Within the study of adsorption in HSE06+D4 (starting from r²SCAN's structures), the (10-10) SrZn₇O₈ surface (space group P3m1) is found to have an E_ads(H) from HSE06+D4 of 0.16 eV. Within r²SCAN+rVV10, Al₇BN₈ (space group Cm) is found to have a magnetic moment of 0.0 μB per atom. Within r²SCAN+rVV10, the (001) SnIrSe surface (space group P2₁/c) (remark: about 0.5 eV more on a face of like energy) is found to have a semilocal electron affinity χ = E_vac − E_C of 4.28 eV and an ionization energy (IE) calculated with a semilocal XC functional of 4.85 eV. Cd₂ZnS₃ (space group Imm2) was studied in r²SCAN, where its mass density equals 4.60 g/cm3, its energy relative to competing phases equals 12 meV atom⁻¹ and its atomisation energy per atom equals 2.92 eV per atom. Within r²SCAN+rVV10, 1T-nickel ditelluride is found to have an interlayer sliding barrier of 7.45 meV/Å^2 and an energy barrier for interlayer sliding at the more resistant gap if two exist of 7.45 meV/Å^2. Hf₃CdN (space group Pm-3m) was studied in r²SCAN, where its bulk elastic modulus equals 159 GPa. Within r²SCANh, Bi₁₇Sc₆O₃₃(BO₃) (space group P1) (remark: with spin-orbit coupling) is found to have an energy relative to competing phases of 86 meV atom⁻¹. Within r²SCAN+rVV10, CuGeAsTe (space group Pca2₁) (elements: metals) is found to have a minimum anti-site pair energy of 0.75 eV. Within r²SCAN, MnFe6Ge (space group P-6m2) is found to have a largest atom-resolved magnetic moment of 3.90 Bohr magnetons, a saturation magnetisation μ_0M_s of 1.24 T, an absolute DOS spin polarization at E_F of 7 % and a magnetic energy difference ΔE = E_other − E_FM (lowest-energy other order) of -39 meV per magnetic atom. Within r²SCAN, dipalladium silicide (space group P-62m) is found to have a G of 53 GPa and a tensile modulus of 146 GPa. Within r²SCAN, HfNb5C4 (space group C2/m) is found to have a magnetic moment of 0.0 μB per atom. Within the study of adsorption in HSE06+D4 (starting from r²SCAN+rVV10's structures), the (001) surface of AgIn2AsTe2 (space group I-4m2) (remark: at this coverage) is found to have an E_ads(H) from HSE06+D4 of 1.71 eV. Within PBEsol, SrMg₂Ag₄ (space group I4/mmm) is found to have a mass density of 6.53 g/cm3, an energy relative to competing phases of 16 meV atom⁻¹ and a DOS(E_F) of 0.38 per eV per atom. Ca₃Ga₂S₆ (space group R-3m) was studied in DD-RSH-CAM with spin-orbit coupling, where its calculated E_g^dir − E_g (DD-RSH-CAM) equals 0.00 eV. Within an estimate of Ce³⁺'s light (PBEsol ΔSCF and a learned potential's force constants), La₂O₂(O₂) (space group C2/m) is found to have an estimated Stokes shift of the Ce³⁺ emission of 0.39 eV and an estimated spectral width of each of the two luminescence bands of trivalent cerium at room temperature of 282 meV. Within r²SCANh, Ca₂Pt₃Si (space group R-3m) is found to have a magnetic moment of 0.0 μB per atom. Within r²SCAN, C₄N₆ (space group Cmce) is found to have a formation energy of 0.7 eV per atom. BaNdEuNbO₆ (space group P-1) was studied in r²SCAN, where its bulk elastic modulus equals 138 GPa. Within r²SCAN+rVV10, rock-salt scandium monoselenide (space group Fm-3m) is found to have a G of 47 GPa and a tensile modulus of 120 GPa. LiMn(CO₃)₂ (space group P-1) was studied in r²SCAN+U, where its G equals 45 GPa and its tensile modulus equals 113 GPa. Within r²SCAN, LiAu₃Ga (space group P2₁/m) is found to have a mass density of 13.10 g/cm3, an energy relative to competing phases of 19 meV atom⁻¹, an atomisation energy per atom of 3.26 eV per atom and a DOS(E_F) of 0.28 per eV per atom. CdC₆H₉N₉·3H₂O (space group Cc) was studied in r²SCAN+rVV10, where its mass density equals 2.07 g/cm3, its energy relative to competing phases equals 181 meV atom⁻¹ and its atomisation energy per atom equals 4.23 eV per atom. Within r²SCAN0, Ba7CdAl16O32 (space group P1) (no spin) is found to have a formation energy of -3.3 eV per atom. LiIn₅S₈ (space group P-42m) was studied in r²SCAN+rVV10, where its formation energy equals -0.8 eV per atom.